First-principles data

- Pa2BeB10 in Pbam: r2SCAN min. optical phonon freq. 82 1/cm, frequency of the highest optical mode at q = 0 neglecting LO–TO splitting 1273 1/cm, phonon ω_rms 645 1/cm
- rhombohedral As5Sc7Te2(01-12) slab in R-3m, rhombohedral: PBEsol specific surface energy 1.0 J/m^2
- Ca2InO(OH)3 in P3m1: r2SCAN formation energy from the elements -1.9 eV/atom
- monoclinic In2MgN22P12 in Pm, monoclinic, temperature: 300: HSE06 isotropic average of κ_l at 300 K in the absence of isotopic disorder (HSE06 Boltzmann transport calculation) 20.81 W m-1 K-1, Γ_4ph/Γ_total of heat-carrying modes (300 K, BTE, HSE06) 2.9 %, phonon mean free path at 50% cumulative lattice thermal conductivity at 300 K (BTE, HSE06) 271.8 nm
- rhombohedral ScTaC2 (scandium tantalum carbide) in R-3m, rhombohedral: r2SCAN volume 12 Å^3/atom
- tetragonal ZnBeSe2 (zinc beryllium selenide) in I-42d, tetragonal, temperature: 300, grain: 20: Boltzmann equation in r2SCAN+rVV10 directionally averaged lattice thermal conductivity κ_L at 300 K from the r2SCAN phonon BTE 18.56 W m-1 K-1, lattice thermal conductivity along the least conductive direction at 300 K (BTE, r2SCAN) 18.18 W m-1 K-1, κ_L,max/κ_L,min at 300 K (r2SCAN, BTE) 1.03, mean relative phonon linewidth at 300 K (BTE, r2SCAN) 0.50 %, ratio of coherence conductivity κ_c to total lattice thermal conductivity κ_L at 300 K (BTE with the r2SCAN functional) 1.00 %, orientationally averaged lattice contribution to the thermal conductivity for a crystallite size of 20 nm at 300 K (vdW-corrected r2SCAN) 3.6 W m-1 K-1
- orthorhombic Pt2HgSb (platinum mercury antimonide) in Pbcm, orthorhombic: r2SCAN mass density 14.37 g/cc, decomposition energy (negative if stable) -15 meV atom⁻¹, cohesive energy per atom 3.88 eV/atom, Fermi-level density of states 0.30 per eV per atom
- trigonal B8N3Sc6V in P-3m1, trigonal: r2SCAN formation energy from the elements -1.3 eV/atom
- tetragonal zinc diarsenide in P4_12_12, tetragonal: r2SCAN+rVV10 formation energy from the elements -0.2 eV/atom; vs measured: ZnAs2 (P21/c): formation enthalpy -73.61 kJ/mol (emf of a molten-salt cell)
- monoclinic HfNO3Ta in P2_1, monoclinic: HSE06 total magnetic moment per atom 0.0 μB/atom
- Fe2Se3S in Pc: r2SCAN+rVV10 mass density 6.78 g/cc, decomposition energy (negative if stable) 21 meV atom⁻¹, cohesive energy per atom 3.88 eV/atom
- tetragonal LaZnSi3 (lanthanum zinc silicide) in I4mm, tetragonal: PBEsol K_0 88 GPa
- monoclinic Cl24Ge4PdRb6(001) slab in C2/m, monoclinic, alternative termination: r2SCAN+rVV10 specific surface energy 0.1 J/m^2
- tetragonal Y5Os2Si (yttrium osmium silicide) in I4/mcm, tetragonal: r2SCAN total magnetic moment per atom 0.0 μB/atom
- tetragonal bismuth pyrotitanate in I-42d, tetragonal: r2SCAN+rVV10 formation energy from the elements -2.5 eV/atom
- monoclinic PbSn7O16 (lead tin oxide) in P2, monoclinic: r2SCAN+rVV10 shear modulus 84 GPa, modulus of elasticity 220 GPa
- rhombohedral In3S4 (indium sulfide) in R-3m, rhombohedral: r2SCAN K_0 31 GPa
- MgWSiN4 in R-3: r2SCAN volume 13 Å^3/atom
- Tb2Fe3Al in P63/mmc: r2SCAN K_0 85 GPa
- monoclinic zirconium vanadate in C2/c, monoclinic: r2SCAN shear modulus 15 GPa, modulus of elasticity 39 GPa
- trigonal LiTl2CrF6 (lithium thallium chromium fluoride) in P-3m1, trigonal: r2SCAN formation energy from the elements -2.7 eV/atom
- triclinic Ca2CuWO6 (calcium copper tungsten oxide) in P-1, triclinic: r2SCANh computed E_g^dir 2.81 eV, mass density 6.06 g/cc, decomposition energy (negative if stable) 32 meV atom⁻¹
- Zn2GaTaN4 in I-4, (100) surface: r2SCAN ionization potential (IP) 6.2 eV
- AlBS3 in Cc: G0W0@r2SCAN smallest direct quasiparticle gap from G0W0 on top of r2SCAN 3.66 eV, r2SCAN-based G0W0 direct–fundamental gap difference 0.01 eV